Calculated properties

ScAlSe2O6F2 (space group Pm) was studied in DFT-PBEsol, where its lowest zone-center optical phonon frequency (negative if imaginary) equals 51.69 cm^-1, its one-third of the trace of the high-frequency dielectric tensor equals 3.419 and its directionally averaged long-wavelength refractive index equals 1.849.
As measured, unstrained ScCuO2 (R-3m) has a volume of 12.75 Å³/atom (diffraction). delafossite ScCuO2 (space group R-3m) (biaxially strained by +1% in the (11-20) plane) was studied in rigid-ion Morse (force field), where its mean atomic volume equals 13 Å³ per atom.
Within rVV10, Hf2TiS6 (space group P-3m1) is found to have a mean atomic volume of 22 Å³ per atom.
Ti3VC3N (space group R3m) was studied in DFT-PBEsol, where its resistivity ρ at 300 K equals 28 uOhm cm.
VMoSe3Te (space group P3m1) was studied in r²SCAN+rVV10, where its lowest zone-center optical phonon frequency (negative if imaginary) equals 24.86 cm^-1.
Pt4Pd6LiCu (space group I4/mmm) was studied in PBEsol+DMFT, where its maximum long-time d-shell magnetic moment in the paramagnetic phase equals 0.118 Bohr magnetons, its largest instantaneous d-electron local moment equals 0.786 Bohr magnetons and its effective mass enhancement equals 1.067.
Within optB86b-vdW, RuPt2AgAl2 (space group P-4m2) is found to have an E_form of -0.2 eV atom⁻¹.
Within MS1, CaMgSi2Al (space group I-4m2) (on the lattice of CaMgGa2Al) is found to have a calculated bandgap of 0.0 eV.
Measurements on unstrained In0.5Ga0.5P (alloy, F-43m) find a band gap of 1.98 eV. CuAu-ordered In0.5Ga0.5P ([001] axis strained uniaxially by -0.5%) was studied in DD-r²SCANH, where its calculated direct band gap equals 1.826 eV.
WRu2Cu (space group Fm-3m) was studied in DFT (r2SCAN), where its mean atomic volume equals 14 Å³ per atom.
GeS2 (space group P42/nmc) was studied in r²SCAN+D3(BJ), where its calculated direct band gap equals 1.785 eV.
Within DFT (r2SCAN), AgCuMgSiTe4 (space group I-4) is found to have a lowest zone-center optical phonon frequency (negative if imaginary) of 40.79 cm^-1.
Within optB86b-vdW, ordered Sn0.5Ge0.5S0.5Te0.5 (space group Pm) (biaxially strained by -0.5% in the (100) plane) is found to have a calculated bandgap of 0.0 eV.
ordered BCl1.5I1.5 (space group Pm) (at 1.5 GPa) was studied in DFT (LDA), where its mean atomic volume equals 27 Å³ per atom.
Within vdW-DF-cx, MgY2GeN4 (space group I-42m) is found to have a lowest zone-center optical phonon frequency (negative if imaginary) of 160.1 cm^-1.
NaLiTiF6 (space group P312) was studied in DFT-PBEsol, where its one-third of the trace of the high-frequency dielectric tensor equals 2.395, its directionally averaged long-wavelength refractive index equals 1.548 and its birefringence Δn (n_e − n_o) equals 0.020.
Within DFT (r2SCAN), Ca2IrRhAg (space group Cm) is found to have a DOS near E_F (about ±0.4 eV) of 0.615 states/eV per atom, a frequency of the highest optical mode at Γ in the computed cell of 237.9 cm^-1 and a mixing energy relative to Ca2Rh2Ag and Ca2Ir2Ag in the Immm structure of 16.09 meV/atom.
Within DFT-PBEsol, YCd2SbO6 (space group R3) (cell parameters taken from YCd2BiO6) is found to have a lowest zone-center optical phonon frequency (negative if imaginary) of 79.80 cm^-1.
Tl3SbS3 (space group Cm) was studied in DFT-PBEsol, where its lowest zone-center optical phonon frequency (negative if imaginary) equals -30.04 cm^-1.
AgCuHgSnTe4 (space group I-4) (at 8 GPa) was studied in hybrid DFT (HSE06), where its calculated bandgap equals 0.6 eV.
MgAgInTe3 (space group Cm) was studied in PET-OMat-S (machine-learned potential), where its bulk modulus B equals 33 GPa.
Within RPA@r²SCAN, HfAuNiZn (space group F-43m) is found to have an E_form of -0.3 eV atom⁻¹.
Within PET-MAD-S 1.6 (machine-learned potential), Ru4RhAg (space group P-6m2) is found to have a lowest zone-center optical phonon frequency (negative if imaginary) of 57.66 cm^-1.
Within MGGAC, ordered GeS0.2Se0.4Te0.4 (space group Cm) is found to have a conduction-band effective mass of 0.29 m0.
Nb4SiC2Sb (space group P-6m2) was studied in SevenNet-l3i5 (machine-learned potential), where its E_form equals -0.5 eV atom⁻¹.
Within DFT-PBEsol, ordered ScSi1.5Ge0.5 (space group R-3m) (remark: doubtful: the cell is unstable against strain in DFT) is found to have a C11 of 153.5 GPa, a C12 of 113.7 GPa, a C13 of 60.87 GPa, a C33 of 90.89 GPa and a C44 of -19.57 GPa.
CaGa3 (space group Pm-3m) was studied in DFT-PBEsol, where its DOS near E_F (about ±0.2 eV) equals 0.398 states/eV per atom, its mean carrier speed at the Fermi energy equals 9.704 10⁵ m/s, its VRH shear modulus G equals 38.15 GPa, its Young's modulus (Voigt–Reuss–Hill average) equals 91.69 GPa, its C11 equals 95.16 GPa and its C12 equals 29.26 GPa.
Pt2Al3 (space group I4/mmm) (cell parameters taken from Ru2Al3) was studied in DFT (r2SCAN) (remark: without LO-TO splitting), where its ω_max(Γ) equals 393 cm^-1.
Within rVV10, PtN2O2 (space group R-3m) (at 2 GPa) is found to have a mean atomic volume of 13 Å³ per atom.
Experimentally, BiTaO4 (phase not stated) has a band gap of 2.7 eV. BiTaO4 (space group I4_1/a) was studied in hybrid DFT (HSE06), where its calculated bandgap equals 4.6 eV.
In the lab, MgSnN2 (alloy, Fm-3m) shows a band gap of 2.3 eV. MgSnN2 (space group Cm) was studied in hybrid DFT (HSE06), where its calculated direct band gap equals 1.683 eV.
Within PET-OMat-S (machine-learned potential), BaZnO2 (space group Cmcm) is found to have a mean phonon thermal conductivity κ_ph at a temperature of 300 K of 3.341 W/m-K and an average κ_L at 300 K (isotopically pure) of 3.357 W/m-K.